## Ga$_2$BAs$_3$ (P4$_2$/mnm, #136), interstitial hydrogen
r2SCAN, against HSE06's band edges results
donor ionization energy ΔE$_D$ from the conduction band edge: 0.80 eV
depth of the defect's deepest level from the nearer band edge: 0.28 eV
acceptor ionization energy ΔE$_A$ from the valence band edge: 0.28 eV
E$_f$(H_i⁺, E$_F$ = E$_{VBM}$): 1.43 eV

## rubidium tetrathiotungstate (C2/m, #12)
r2SCAN+rVV10 results
incompressibility: 17 GPa

## ZrOsIrAl (F-43m)
r2SCAN results
volume per atom: 15.6 Å³ per atom

## Na$_2$HgS$_2$ (Cmce, #64)
r2SCAN results
ρ: 4.07 g/cm³
formation energy with respect to competing phases: 19 meV/atom
atomization energy per atom: 2.61 eV/atom

## ScTaB$_3$ (Cmcm, #63), no spin
r2SCAN results
ρ: 8.24 g/cm³
atomization energy per atom: 6.97 eV/atom
N(E$_F$): 0.269 per eV per atom

## AgBe2AlTe4(101) slab (I-42m)
r2SCAN+rVV10 results
surface energy per unit area: 0.54 J/m²

## GaSn2Bi (I-42d)
r2SCAN+rVV10 results
volume per atom: 33.4 Å³ per atom

## monoclinic Dy2O3 (C2/m)
LDA results
remark: 4f moments left out
magnetization M: 0.00 μB/atom

## Ni$_8$Pt (I4/mmm, #139)
r2SCAN results
ΔE$_f$: -0.03 eV/atom

## Cu$_2$HgO$_4$ (I4$_1$/a, #88)
r2SCAN results
incompressibility: 142 GPa

## Be$_4$TeO$_7$ (P6$_3$mc, #186), (10$\bar{1}$0)-oriented surface
r2SCAN results
remark: may be polar
surface energy per unit area: 2.00 J/m²

## TlAgF$_2$ (Pnma, #62), (101)-oriented surface
r2SCAN results
surface energy per unit area: 0.20 J/m²

## CsLuAu$_2$Sb$_2$ (P6$_3$/mmc, #194)
PBEsol results
ρ: 9.03 g/cm³
N(E$_F$): 0.23 per eV per atom

## NaSiSe$_2$ (P2/m, #10)
derived from HSE06, and from the study of doping limits (r2SCAN+rVV10, against HSE06's band edges) results
energy span from the hole-doping limit to the electron-doping limit: 1.54 eV

## Ta$_2$AuB (Cmcm, #63), (010)-oriented surface, slab: large
RPBE results
RPBE adsorption energy of H: 0.01 eV

## HgTiTeO6 (P312)
r2SCAN+rVV10 results
volume per atom: 12.6 Å³ per atom

## AlSi3C3N (P3m1)
r2SCAN results
computed direct band gap: 4.31 eV

## Y$_5$Ge$_3$ (P6$_3$/mcm, #193), (10$\bar{1}$2)-oriented surface
r2SCAN results
surface energy per unit area: 1.16 J/m²

## Hf$_{15}$N$_{16}$ (Im$\bar{3}$m, #229)
r2SCAN results
ΔE$_f$: -1.89 eV/atom

## ThP2O7 (Cmcm)
r2SCAN results
computed direct band gap: 5.91 eV

## rock-salt strontium monoxide (Fm$\bar{3}$m, #225), interstitial helium
PBEsol results
binding energy for single-He insertion: -1.17 eV
ΔV on adding one He atom: 5.1 Å3
Δμ$_{tot}$ of the cell upon incorporation of a single He atom: 0.00 Bohr magnetons

## ZnB6N6 (P-62m)
r2SCAN results
volume per atom: 11.4 Å³ per atom

## Ca$_2$Be(SeO$_4$)F$_4$ (I$\bar{4}$m2, #119)
r2SCAN results
shear modulus: 32 GPa
tensile modulus: 85 GPa

## Sc$_2$RuGa (Fm$\bar{3}$m, #225), (110)-oriented surface
r2SCAN results
surface energy per unit area: 1.54 J/m²

## CuCo$_4$Pd$_2$Te$_{12}$ (Cm, #8)
r2SCAN+rVV10 results
volume per atom: 22.3 Å³ per atom

## KSrBi(BO3)2 (P21/m), (11-2) surface, against: Si
band alignment (HSE06, as a correction to r2SCAN+rVV10) results
ΔE$_c$ relative to Si (HSE06, lowest-energy surface): 3.25 eV
VBO relative to Si (HSE06, lowest-energy facet, positive for a VBM below that of Si): -0.23 eV
minimum band offset relative to silicon (HSE06): -0.23 eV

## NdMg12 (I4/mmm)
r2SCAN results
volume per atom: 23.9 Å³ per atom
measured: volume 24.24 Å³/atom (diffraction)

## Ca$_7$Ta$_{16}$TeO$_{48}$ (I$\bar{4}$2m, #121), gap: HSE06, wavelength: 589, thickness: 500
r2SCAN with independent particles and HSE06's gap, where absorption reaches 1 per μm results
remark: 1.87 eV above the gap
photon energy at which the absorption coefficient reaches 1 μm⁻¹: 3.77 eV

## LiAu$_5$ (P6/mmm, #191)
r2SCAN results
volume per atom: 20.1 Å³ per atom

## Ba$_3$Pd$_2$ (P6$_3$/mmc, #194)
PBEsol results
ΔE$_f$: -0.42 eV/atom

## ordered InTe$_{0.75}$Se$_{0.25}$ (P2/c, #13), (121)-oriented surface
r2SCAN+rVV10 results
work function: 4.50 eV

## CsHf6Te2Se2 (P4mm)
r2SCAN+rVV10 results
volume per atom: 27.4 Å³ per atom